half-Heusler TiIrSb (F-43m, No. 216), -2.4% uniaxial strain along [110]
functional: r2SCAN
ΔE vs. the undeformed cell: 6.809 meV/atom
axial stress under uniaxial loading (tensile positive): -4.560 GPa

CdAlAsSe (R3m, No. 160)
functional: HSE06
calculated band-gap energy: 1.98 eV

LiHgSeI (R3m)
functional: PBEsol
formation enthalpy: -0.75 eV atom⁻¹

LiAgPb₂I₆ (R3, No. 146), at 6 GPa
functional: PBEsol
volume per atom: 30.2 Å³ per atom

SiSSe (Ima2, No. 46)
functional: optB86b-vdW
remark: doubtful: it relaxed to a cell whose proportions differ from the given one's by over 8%; without LO-TO splitting
maximum zone-center phonon frequency (no LO-TO splitting): 563 cm^-1

Li₂AlF₅ (P4/mmm, No. 123)
functional: WC
remark: doubtful
hole eff. mass (directional harmonic avg.): 2.810 mₑ

Zn₂AsBr (P-4m2, No. 115)
functional: PET-OMAD-S (machine-learned potential)
polycrystalline shear modulus in the Voigt-Reuss-Hill approximation: 17.69 GPa
aggregate Young's modulus Y (VRH): 46.68 GPa
C11: 91.51 GPa
C12: 18.79 GPa
C13: 32.28 GPa
C33: 48.81 GPa

CdZn5S4Te2 (Cm)
functional: PBEsol+D3(BJ)
remark: doubtful: it includes the strain energy of another functional's geometry
formation enthalpy: -0.60 eV atom⁻¹

PbCdSn₂Se₄ (P2/m, No. 10), +1.6% biaxial strain in the (001) plane
functional: LDA
remark: without LO-TO splitting
maximum zone-center phonon frequency (no LO-TO splitting): 152 cm^-1

Mg2Y3Zn (P-3m1)
functional: PET-OMAD-S (machine-learned potential)
bulk modulus B0: 46 GPa

HfZrN₂O (I4mm, No. 107), at 9 GPa
functional: HSE06
calculated band-gap energy: 2.93 eV

BaLaNi₂Bi₂ (P-3m1, No. 164)
functional: HISS
calculated band-gap energy: 0.00 eV

CaRuCdH₆ (Cm, No. 8)
functional: DD-PBE0
calculated minimum direct band gap: 4.232 eV

AlPO₃Se (P1, No. 1)
functional: r2SCAN
crystallographic density Dx: 2.843 g/cm3
average distance from each atom to its closest neighbor: 1.676 Å
a-axis length: 4.916 Å
unit cell dimension b: 5.086 Å
c-axis length: 5.603 Å
average O-site bond length (2 nearest neighbors): 1.643 Å

magnesium tin nitride (I-42d, No. 122), +2% uniaxial strain along [100]
functional: GLLB-SC
calculated minimum direct band gap: 2.368 eV
measured: unstrained MgSnN2 (alloy, Fm-3m): band gap 2.3 eV

VIr₂Rh (P4/mmm, No. 123), +2% biaxial strain in the (110) plane, other dimensions held
functional: PBEsol
lowest Γ-point phonon frequency excluding acoustic modes (imaginary reported as negative): 73.79 cm^-1

Cd₅SSe₄ (I-4, No. 82)
functional: vdW-DF-cx
remark: doubtful: it includes the strain energy of another functional's geometry
formation enthalpy: -0.59 eV atom⁻¹

Ti₆AlGaC₂ (Fm-3m, No. 225)
functional: PBEsol+DMFT
long-time d-shell moment in the paramagnet (maximum over sites): 0.107 μ_B
largest instantaneous d-shell magnetic moment: 1.600 μ_B
mass enhancement m*/m: 1.191

β-diniobium nitride
functional: SCAN+rVV10
mean density of states in a window of roughly ±0.2 eV centred on EF: 0.373 states/eV per atom

Ru₂Ni (C2/c, No. 15)
functional: PBEsol
mean density of states in a window of roughly ±0.2 eV centred on EF: 1.036 states/eV per atom
polycrystalline shear modulus in the Voigt-Reuss-Hill approximation: 139.1 GPa
aggregate Young's modulus Y (VRH): 363.1 GPa
orientationally averaged ρλ figure of merit: 9.573 10⁻¹⁶ Ω m²
Poisson's ratio (Hill): 0.306
polycrystalline P-wave velocity: 6.530 km s⁻¹

LiScRhP (F-43m)
functional: PET-MAD-S 1.6 (machine-learned potential)
lowest Γ-point phonon frequency excluding acoustic modes (imaginary reported as negative): 165.8 cm^-1

NaInSeTe (I2₁2₁2₁, No. 24)
functional: SevenNet-0 (machine-learned potential)
remark: doubtful: it relaxed to a cell whose proportions differ from the given one's by over 8%
volume per atom: 35.5 Å³ per atom

In₅Al₂AsSb₆ (R3m, No. 160)
functional: PET-OMAD-S (machine-learned potential)
polycrystalline shear modulus in the Voigt-Reuss-Hill approximation: 22.74 GPa
aggregate Young's modulus Y (VRH): 58.54 GPa
C11: 80.09 GPa
C12: 28.96 GPa
C13: 27.59 GPa
C33: 84.46 GPa

TaIrAl (I4mm, No. 107)
functional: PBEsol
bulk modulus B0: 224 GPa